Calculated properties

According to LDA, Zn2SiO4 [I-42m] has an incompressibility of 112 GPa.
According to HSE06, TiN [P-6m2] has an electronic DOS in a window of about ±0.2 eV centered on the Fermi energy of 0.103 states/eV per atom, a DOS spin polarization near EF of -17.62 % and a maximum atom-resolved spin moment of 0.778 μB.
At the GGA-PBEsol level, Bi2O2Se [I4/mmm] (at 10 GPa) shows a lattice parameter a of 3.781 angstrom, a unit cell dimension c of 11.63 angstrom, a ρ of 10.57 g/cm^3, a mean nearest-neighbour (NN) spacing of 2.447 angstrom, a smallest first-neighbour distance of oxygen of 2.273 angstrom and a longest O–X distance (X = first-shell neighbor) of 2.273 angstrom. Experiment gives Bi2O2Se (body-centred tetragonal layered, I4/mmm) at ambient pressure a = 3.89 Å (X-ray diffraction).
According to PET-OMat-S+D3(BJ) (machine-learned potential), In₂Al₄Se₃S₃ [No. 8] has an average volume per atom of 25 Å3/atom.
According to HSE06, Mg₂LaZn₃ [No. 191] (remark: doubtful: it includes the strain energy of another functional's geometry) has a heat of formation of -0.2 eV per atom.
At the r²SCAN level, CuAu-ordered Al₀.₅Ga₀.₅N shows a speed of sound (shear waves, polycrystal) of 4.971 km s⁻¹ and a Debye temperature from elastic constants of 741.4 K.
At the GGA-PBEsol level, Ga4P2AsSb [P3m1] shows a lowest optical phonon frequency at Γ (imaginary shown as negative) of 40.00 cm⁻¹.
At the r²SCAN+D3(BJ) level, Pt₃Se₄S₂ [No. 12] shows a mean S–neighbor distance (3 nearest neighbors) of 2.402 angstrom.
At the rSCAN level, MgZrRhCu [No. 216] shows an electronic DOS in a window of about ±0.2 eV centered on the Fermi energy of 0.686 states/eV per atom and an average Fermi velocity of 4.782 10⁵ m/s.
At the EAM (force field) level, Pt₂AgCu₃ [No. 123] (remark: doubtful: it relaxed to a cell whose proportions differ from the given one's by over 8%; without LO-TO splitting) shows a highest-frequency Γ mode without LO–TO splitting of 233 cm⁻¹.
According to r²SCAN, Ti₂CoAl₃ [No. 123] has an average volume per atom of 14 Å3/atom.
At the LDA level, half-Heusler TiCoAs (remark: without LO-TO splitting) shows a highest-frequency Γ mode without LO–TO splitting of 301 cm⁻¹.
According to LDA, Be₂ZnHgS₄ [No. 111] (+1% (001) biaxial strain, out-of-plane dimension fixed) has a total energy per atom referenced to zero strain of 1.754 meV per atom and a ⟨σ∥⟩ (tension positive) of 1.801 GPa.
According to r²SCAN, Cd₂Zn₄S₃Se₃ [No. 156] (+0.5% (101̄0) biaxial strain) (remark: without LO-TO splitting) has a highest-frequency Γ mode without LO–TO splitting of 322 cm⁻¹.
At the LDA level, ScGeSe₃ [No. 36] (-0.5% (010) biaxial strain) shows an electronic DOS in a window of about ±0.2 eV centered on the Fermi energy of 0.285 states/eV per atom.
According to vdW-DF3-opt1, K2ScH5 [P4/mmm] has an average volume per atom of 19 Å3/atom.
According to HSE06, BaLa₂Ga₃ [No. 123] (constrained to the CaLa₂Ga₃ lattice) has a lowest optical phonon frequency at Γ (imaginary shown as negative) of 61.79 cm⁻¹.
According to HSE06, Sc₂CuRh₃Si₄ [No. 21] has a heat of formation of -1.0 eV per atom.
At the PET-OMAD-S (machine-learned potential) level, Ga2BSb3 [P3m1] shows an elastic stiffness constant C44 of 27.34 GPa, a VRH Poisson's ratio of 0.278, an empirical-model Hv of 4.733 GPa, a polycrystalline longitudinal elastic wave velocity vl of 4.197 km s⁻¹, a speed of sound (shear waves, polycrystal) of 2.329 km s⁻¹ and a Debye temperature from elastic constants of 265.2 K.
At the CHGNet 0.3.0 (machine-learned potential) level, post-perovskite MgGeO3 [Cmcm] (+1% biaxial strain in the (100) plane, other dimensions held) shows a total energy per atom referenced to zero strain of 2.072 meV per atom and a ⟨σ∥⟩ (tension positive) of 3.488 GPa.
At the PET-OMat-S (machine-learned potential) level, ZnLa2VO6 [R-3] shows a lowest optical phonon frequency at Γ (imaginary shown as negative) of -128.9 cm⁻¹.
According to WC, Cs₂KZrOF₅ [No. 107] has a theoretical VBM–CBM gap of 5.1 eV.
According to HSE06, CuAuAl₂S₄ [No. 82] has a heat of formation of -0.8 eV per atom.
At the revM06 level, K₄SnPbSe₂Te₂ [No. 6] shows a theoretical direct band gap of 3.011 eV.
At the r²SCAN level, V5RuSi2 [P-4m2] shows a heat of formation of -0.6 eV per atom.
According to GFN1-xTB (tight binding), Pb₄CdTe₅ [No. 87] has an incompressibility of 75 GPa.
At the GGA-PBEsol level, Rb₂NaLiS₂ [No. 115] shows a Debye temperature from elastic constants of 242.8 K.
According to MACE-MPA-0 (machine-learned potential), La4Pd2Zn2BC [I4/mmm] has a heat of formation of -0.3 eV per atom.
At the HSE06 level, Heusler NbRu₂Ga shows an average volume per atom of 14 Å3/atom.
According to GGA-PBEsol, MgSc₂C [No. 166] (constrained to the MgSc₂O lattice) has a bulk resistivity at room temperature of 31 μΩ-cm.
At the r²SCAN+D3(BJ) level, Zr₃S₂Se₄ [No. 146] (+2% [0001] uniaxial strain, lateral dimensions fixed) shows a total energy per atom referenced to zero strain of 1.018 meV per atom and a σ_uniaxial (tensile > 0) of 0.627 GPa.
According to N12, Y₃ScAl₄Ge₄ [No. 8] has an electronic DOS in a window of about ±0.4 eV centered on the Fermi energy of 0.310 states/eV per atom and an enthalpy of mixing ΔH_mix from the Cmcm end members ScAlGe and YAlGe of 11.07 meV per atom.